Computed values

At the PET-OMat-S (machine-learned potential) level, Hf4Si3Ge (P2/m) shows a G_VRH of 40.00 GPa, a VRH-averaged elastic modulus E of 107.8 GPa, a Poisson's ratio νH in the Hill approximation of 0.348, an aggregate compressional wave velocity VP of 4.145 km s⁻¹, a S-wave velocity of the polycrystalline material of 2.002 km s⁻¹ and a θD from the mean sound velocity of 255.1 K.
At the WC level, Cu₂GePbS₄ (I4̄, no. 82) (ε_biax = -2.4% in the (001) plane) shows an electron effective mass of 0.44 mₑ.
According to SevenNet-0 (machine-learned potential), WMo (Cmme) has a volume per atom of 16 A^3/atom.
At the r²SCAN+D3(BJ) level, MgO₆Sn₅ (Cm, no. 8) (at 5 gigapascals) shows a longest O–X distance (X = first-shell neighbor) of 2.209 Å and a volume change of -9.636 %.
According to CHGNet 0.3.0 (machine-learned potential), a 2D sheet of ordered InSe₀.₅S₀.₅ (uniaxial Δa/a0 = +1.2%, with a the shortest lattice vector) has a ΔE vs. the undeformed cell of 0.301 meV per atom and a σ2D (uniaxial, tensile positive) of 0.227 N/m.
According to DFT-PBE, CoMo₂RuTa₄ (R3̄m, no. 166) (ε_biax = -1% in the (0001) plane) has a theoretical Eg of 0.0 eV.
At the PBE+U level, NaSbCrO4 (P4322) shows a lattice parameter along the a axis of 6.639 Å and a unit-cell parameter c of 8.116 Å.
According to DFT-PBE, MgO₄SnZn₂ (P3m1, no. 156) (remark: doubtful: the cell is unstable against strain in DFT) has a C11 of 131.6 GPa, a C12 of 74.91 GPa, a C13 of 64.86 GPa, a C33 of 147.7 GPa and a C44 of -150.8 GPa.
According to DFT-PBE, AlGa₂In₃N₆ (Cm, no. 8) (remark: doubtful: it includes the strain energy of another functional's geometry) has a formation energy from the elements of -0.2 eV/atom.
At the PET-OMAD-S (machine-learned potential) level, CNbSSc (R3m, no. 160) shows a lowest q = 0 optical phonon frequency ν_opt (minus sign if imaginary) of 205.7 cm⁻¹.
At the DFT-PBEsol level, O₂Si (P6₂22, no. 180) (ε_biax = +3% in the (101̄0) plane) shows a theoretical direct band gap of 5.410 eV. Experimentally, unstrained O2Si (P42/mnm) has an optical gap of 8.75 eV (single crystal, 290 K, optical absorption threshold).
At the DFT-PBE level, alpha′-Ag3In (Pm-3m) (+0.5% biaxial strain in the (110) plane) shows a theoretical Eg of 0.0 eV.